First-principles data

r2SCAN+rVV10 predicts that HfTeS [P3m1] has a net magnetization of 0.0 μ_B/atom. DFT (r2SCAN) gives the (11-1) surface of ZrSi2O6 [C2/c] a surface energy γ of 1.0 J m⁻². DFT (r2SCAN) predicts that a dilute P impurity in zirconium titanium nitride (Zr2TiN3) [Immm] has a solution energy of P on the N site of 0.48 eV, a heat of solution of phosphorus on the nitrogen sublattice at the solubility limit of 2.61 eV and a misfit volume of substitutional phosphorus on the nitrogen sublattice of 12.3 Å^3. DFT (r2SCAN) gives the (100) surface of La3B2N4 [Immm] a surface energy γ of 1.2 J m⁻². DFT (r2SCAN) predicts that L21 Co2TiSn has a largest local moment of 1.26 μ_B, a μ_0M of 0.42 T, a Fermi-level spin polarization magnitude of 100 % and a ferromagnetic stabilization energy relative to the lowest competing magnetic order of 122 meV per magnetic atom. As measured, it has an ordered moment of 1.03 μB (for Co, Moment per Co) and a net moment of 0.492 μB/atom (at 5 K, by SQUID magnetometry, on a polycrystal). DFT (r2SCAN) predicts that the (015) face of tungsten manganese boride (WMn2B4) [Immm] has a work function of 4.5 eV. r2SCAN+rVV10 gives titanium niobium oxide (TiNb3O6) [R-3] a bulk modulus B of 168 GPa. DFT (r2SCAN) gives the (001) surface of Mn5FeCo6 [Cmmm] a surface energy γ of 2.3 J m⁻². hybrid DFT (HSE06) predicts that Li2Ge2O5 [Ccc2] has a calculated bandgap energy of 5.3 eV. DFT (r2SCAN) gives iron tantalum sulfide (FeTa3S6) [P6_322] a cell volume per atom of 18 Å3/atom. a hydrogen-like model (on r2SCAN+rVV10's band mass) predicts that Cl at an interstitial site in mercury cadmium telluride (Hg2CdTe3) [Cc] (remark: a hydrogen-like estimate) has an E_C − E_D of 0.00 eV and a distance of the deepest charge transition level from the closer band edge of 0.00 eV. DFT (r2SCAN) predicts that the (10-12) face of zirconium iron silicide (Zr2Fe3Si) [P6_3/mmc] has a surface energy γ of 2.4 J m⁻². DFT (r2SCAN) predicts that the (231) face of Ir-Zn compound IrZn4 [I4/m] has a work function of 4.5 eV. r2SCAN+rVV10 predicts that the (201) surface of La5Pb2Sn2 [Cmce] has a work function of 3.5 eV. DFT (r2SCAN) predicts that Ti6CN2 [P4_2/mnm] has a heat of formation of -1.2 eV/atom. r2SCAN+rVV10 gives Rb2InGe4As7 [Cm] a crystallographic density D_x of 4.75 g/cm³ and a cohesion energy of 3.30 eV/atom.